monoclinic Ca2LuWO6 (calcium lutetium tungsten oxide) (space group C2/m), on the lattice of Sr2LuWO6 by DFT-HSE06 => calculated energy band gap 0.00 eV
cubic palladium (Pd) (space group Fm-3m), +1.6% uniaxial strain along [111], other dimensions held by DFT-r2SCAN => calculated energy band gap 0.00 eV [observed: unstrained Pd (Fm-3m): band gap 0 eV (a metal, no gap)]
tetragonal CsNaLiTaS4 (space group I-4) by DFT-HSE06 => calculated energy band gap 3.55 eV
tetragonal MgAg2GeSe4 (space group I-4) by B1WC => calculated energy band gap 1.52 eV
TiAu3In2 (space group P4/mmm) by DFT-r2SCAN => calculated energy band gap 0.00 eV
Ga3AlP2As2 (space group Cm) by evGW0@r2SCAN => calculated energy band gap 2.21 eV
triclinic Mg2Zn3CdS2Se4 (space group P1), -3% biaxial strain in the (100) plane by DD-RSH-CAM => calculated energy band gap 3.48 eV
Ni2AuSn2 (space group P3m1) by PBEsol+DMFT => calculated energy band gap 0.00 eV
monoclinic H2CdO2 (space group Cm), +2% biaxial strain in the (001) plane by GW (G0W0 from PBEsol) => calculated energy band gap 3.34 eV [observed: H2CdO2 (P-3m1): band gap 4.45 eV (nanostructure, 40 nm, optical absorption)]
rhombohedral NaRb2TlF6 (sodium rubidium thallium fluoride) (space group R-3) by vdW-DF3-opt1 => calculated energy band gap 3.67 eV
trigonal SrSn2Te3 (strontium tin telluride) (space group P-3m1) by DFT-PBEsol => calculated energy band gap 0.58 eV
cubic Fe3PtN (iron platinum nitride) (space group Pm-3m) by DFT-PBEsol => calculated energy band gap 0.00 eV
rhombohedral ordered In0.25Ga0.75P0.75As0.25 (space group R3m), -0.5% biaxial strain in the (0001) plane by evGW@r2SCAN => calculated energy band gap 1.41 eV
γ-molybdenum monocarbide, +3% biaxial strain in the (10-10) plane by AM05 => calculated energy band gap 0.00 eV [observed: unstrained MoC (phase not stated): band gap 0 eV (a metal, no gap)]
ZrTa3Al2C2 (space group P3m1) by HISS => calculated energy band gap 0.00 eV
tetragonal Ca2AgInSe4 (calcium silver indium selenide) (space group I-42m) by DFT (LDA) => calculated energy band gap 1.20 eV
orthorhombic ordered Ga0.25Al0.75N (space group Amm2), +2% uniaxial strain along [100], other dimensions held by rSCAN => calculated energy band gap 3.87 eV [observed: Ga0.25Al0.75N (alloy, wurtzite, P63mc): band gap 5.25 eV (film, 300 K, deep-UV photoluminescence)]
hexagonal indium(III) oxide (In2O3) (space group P6_3/mmc), at 4 GPa by LC-ωPBE+SOC => calculated energy band gap 7.74 eV [observed: In2O3 (bixbyite) at ambient pressure: band gap 2.7 eV (approximate, at zone centre, ARPES)]
rhombohedral InGa6P7 (indium gallium phosphide) (space group R3m), at 4 GPa by DFT-HSE06 => calculated energy band gap 1.84 eV
cubic TiTaCr4 intermetallic (space group F-43m), -1% biaxial strain in the (110) plane by HSE03+SOC => calculated energy band gap 0.00 eV
spinel cadmium aluminate by GW (G0W0 from HSE06) => calculated energy band gap 5.34 eV
monoclinic MgZnHg4Se4Te2 (space group Cm), at 8 GPa by DFT-HSE06 => calculated energy band gap 1.36 eV
cubic ScZrRhCu intermetallic (space group F-43m), +0.75% biaxial strain in the (001) plane by LDA (VWN) => calculated energy band gap 0.00 eV
tetragonal Sc3RuAg2 intermetallic (space group P4/mmm) by HSEsol => calculated energy band gap 0.00 eV